First-principles data

## anti-Ruddlesden–Popper Ca4As2O (space group I4/mmm), (100) surface, 11.2 Å film
HSE results
CBM depth below vacuum: 2.72 eV

## monoclinic As2MoNb (010) surface (space group P21/m, monoclinic), 6.9 Å film
PET-MAD-S 1.6 (machine-learned potential) results
specific surface energy: 1.73 J/m2

## CNb2Sn MAX phase (space group P63/mmc, hexagonal), N-on-C substitution, 25% N
optB88-vdW results
density of states within about 0.4 eV of the Fermi energy: 0.535 states/eV per atom

## rocksalt tin monoselenide (001) surface, 15.0 Å film
GGA-PBE results
ionization potential: 3.85 eV
measured: SnSe (orthorhombic (GeS-type, Pnma)): ionisation energy = 4.92 eV ((100) face, XPS secondary cut-off)

## monoclinic Ag2Cl5Cu2Li (space group Cm, monoclinic)
GGA-PBEsol results
remark: doubtful
directional harmonic mean hole mass ⟨1/m_h*⟩⁻¹: 2.464 m0

## NaCl-type sodium iodide (110) surface, 11.3 Å film
HSE results
calculated E_g (direct): 4.179 eV
measured: bulk NaI (Fm-3m): band gap = 5.8 eV

## Bi6SSb2Se11, nanosheet
GGA-PBEsol results
ionization potential: 5.73 eV

## nevskite (bismuth monoselenide)
PBE+D3(BJ) results
a-axis lattice constant: 4.223 Å
cell parameter along the c axis: 22.60 Å
measured: a = 5.99 Å (298 K)

## monoclinic Cl2I2MnPb (space group P2/m, monoclinic), nanosheet, 1 layer
PBE+D3(BJ) results
cleavage energy E_cl: 0.22 J/m2

## monoclinic AgIn3Na2S6 (010) surface (space group C2/m, monoclinic), 17.0 Å film
HSE06@PBE results
CBM depth below vacuum: 3.44 eV

## In3GaP2As2 (space group Cm), (010) surface, 10.4 Å film
GGA-PBE results
ionization potential: 5.09 eV

## tantalum(IV) sulfide (TaS2), Sc-on-Ta substitution in a sheet, under +4% of biaxial strain in its plane, 1 in 12
GGA-PBE results
work function φ: 6.05 eV

## Sr2HfZrO6 (space group P4/mbm)
GGA-PBE results
remark: doubtful: it includes the strain energy of another functional's geometry
formation energy per atom: -3.30 eV/atom

## orthorhombic Ag2CuSn (100) surface (space group Pmmn, orthorhombic), 7.1 Å film
RPBE results
specific surface energy: 0.67 J/m2

## cassiterite (stannic oxide), (100) face, 7.1 Å film
DFT-LDA results
remark: doubtful: it includes the strain energy of another functional's geometry
specific surface energy: 1.57 J/m2

## orthorhombic silver aluminum oxide
GGA-PBEsol results
calculated VBM–CBM gap: 0.76 eV
measured: optical gap = 2.8 eV (give or take 0.1, at an unstated temperature, by diffuse reflectance, on a powder)